At the WC level, Al4CoNi2W [P4/mmm] shows a density of states within about 0.2 eV of the Fermi level of 0.602 states/eV per atom, a spin polarisation near the Fermi level of -19.98 % and a largest spin moment on one atom of 0.707 μB.

According to r²SCAN+rVV10, Pb3SnS4 [Pmm2] (-1.2% uniaxial strain along [010]) (remark: doubtful: the gap is so narrow that the bands may be crossed or inverted) has a theoretical smallest direct gap of 0.223 eV.

According to PET-OMat-S (machine-learned potential), Au2FeIn2 [P-3m1] has a lowest optical phonon at the zone centre (negative if imaginary) of 43.88 cm⁻¹.

According to PBEsol, BiNaO6Sn2 [C2/m] has a mean electron mass of 0.62 electron masses.

At the r²SCAN level, AgCu2PS4 [I-42m] shows a shear modulus (Hill average) of 24.94 GPa, a Young's modulus (Hill average) of 67.64 GPa, an elastic constant C11 of 105.0 GPa, an elastic constant C12 of 71.28 GPa and an elastic constant C13 of 65.83 GPa.

According to r²SCAN+D3(BJ), Cl6MgSr2 [C2/m] (remark: doubtful) has a hole mass (harmonic mean over directions) of 2.395 m_e.

At the LDA level, BaSe3V [Pm-3m] shows a theoretical band gap of 0.0 eV.

At the WC level, Ba6O8Sn [Fm-3m] shows a mean electron mass of 0.46 electron masses.

At the HSE06 level, monoclinic zinc tungstate (uniaxially strained by +1% along [001]) shows a theoretical band gap of 4.5 eV.

At the optPBE-vdW level, D024 Pd3Zr shows a density of states within about 0.4 eV of the Fermi level of 0.220 states/eV per atom.

At the MN15 level, CoNiSi3V [R3m] (uniaxially strained by +2.25% along [1-100]) shows a theoretical band gap of 1.5 eV.

According to SevenNet-0+D3(BJ) (machine-learned potential), CO2 (carbon dioxide) [P4_2/mnm] (remark: doubtful: it relaxed to a cell whose proportions differ from the given one's by over 8%) has a volume of 14 Å³ per atom. In the lab, CO2 (Pa-3) shows a volume of 14.82 Å³/atom (150 K, diffraction).

According to PBEsol, HfZr2Ni4Ge4 [Immm] (-0.5% uniaxial strain along [100]) has a density of states within about 0.4 eV of the Fermi level of 0.436 states/eV per atom, an energy relative to the unstrained cell of 0.255 meV/atom and a uniaxial stress, positive in tension of -1.136 GPa.

According to HSE06, TlGa2 [I4/mmm] (remark: doubtful: it relaxed to a cell whose proportions differ from the given one's by over 8%) has an elastic constant C44 of 4.50 GPa.

At the MACE-MPA-0 (machine-learned potential) level, HoIO4Sb2 [P4/mmm] (remark: without LO-TO splitting) shows a top optical phonon of 510 cm⁻¹.

At the AM05 level, Ta4MoRuC2N4 [Cm] (+1.5% biaxial strain in the (001) plane) shows a density of states within about 0.4 eV of the Fermi level of 0.443 states/eV per atom, an energy relative to the unstrained cell of 6.995 meV/atom and a mean in-plane stress, positive in tension of 6.356 GPa.

At the PBEsol+DMFT level, AuVS2 [R-3m] shows a largest lasting moment of a d shell in the paramagnet of 0.561 μB, a largest instantaneous moment of a d shell of 1.944 μB and a mass enhancement of the quasiparticles of 1.489.

According to PBEsol+DMFT, PTaTi [Pnma] has a largest lasting moment of a d shell in the paramagnet of 0.058 μB, a largest instantaneous moment of a d shell of 1.612 μB and a mass enhancement of the quasiparticles of 1.064.

According to BEEF-vdW, Al5Fe6Ga [Cmmm] (ferromagnetically ordered) has a net moment of 0.4 μB per atom.

According to r²SCAN, Al3Zr2 [Fdd2] (biaxial ε∥ = -1%, (001) plane) has a lattice constant a of 9.489 Å, a lattice constant b of 13.80 Å, a lattice constant c of 5.597 Å, a density of 4.773 g/cm³, a mean distance to the nearest neighbour of 2.718 Å and a shortest distance from Al to its first shell of neighbours of 2.621 Å. In experiments on Al3Zr2 (Fdd2), a = 9.601, b = 13.906, c = 5.574 Å (on the paper's own axes). In experiments on unstrained Al3Zr2 (Fdd2), the density is 4.7 g/cm³ (X-ray density).

At the r²SCAN level, CaZn [Pm-3m] shows a density of states within about 0.2 eV of the Fermi level of 0.622 states/eV per atom, a mean Fermi velocity of 7.046 10⁵ m/s, a shear modulus (Hill average) of 24.98 GPa, a Young's modulus (Hill average) of 61.18 GPa, an elastic constant C11 of 58.79 GPa and an elastic constant C12 of 26.14 GPa.

At the r²SCAN level, Al2Mo2Ti [P4/mbm] shows an energy of formation of -0.3 eV per atom.

According to PBEsol, Ba2SrHf3O9 [P4/mmm] (at 4.5 GPa) has a volume of 14 Å³ per atom.

At the HSE06 level, AlKS2 [C2] shows a volume of 31 Å³ per atom.

At the HSE12 level, MnSb2Ti [P-3m1] shows a lowest optical phonon at the zone centre (negative if imaginary) of 125.4 cm⁻¹.

At the r²SCAN level, TaNb5C6 [R3] (on the lattice of TaNb5N6) shows a mean distance to the nearest neighbour of 2.045 Å and a mean distance from the C site to its 4 nearest neighbours of 2.059 Å.

According to HSE06, Ag2CdGeSe3Te [Cm] (uniaxially strained by +0.5% along [100]) has a longest distance from Ag to its first shell of neighbours of 2.777 Å and a mean transverse strain of -0.163 %.

At the r²SCAN level, CaCoSb2 [P4/nmm] (external pressure of 8 GPa) shows a volume of 21 Å³ per atom.

According to PBEsol, ordered In0.2Al0.8As0.8Sb0.2 [I-4m2] has an onset of strong absorption (10 per μm) of 2.071 eV, a reflectance at 589 nm of 38.20 %, a refractive index at 589 nm of 4.170, an extinction coefficient at 589 nm of 0.509, a refractive index at 193 nm of 1.005 and an extinction coefficient at 193 nm of 2.410.

According to SOGGA, Na3PuO4 [Fmmm] (+3.6% biaxial strain in the (001) plane) has a net moment of 0.4 μB per atom.

According to PBEsol, LuScZr6 [P-6m2] has an energy of formation of 0.0 eV per atom.

According to PBEsol, Ca2Ir3As4 [P4mm] has a volume of 19 Å³ per atom.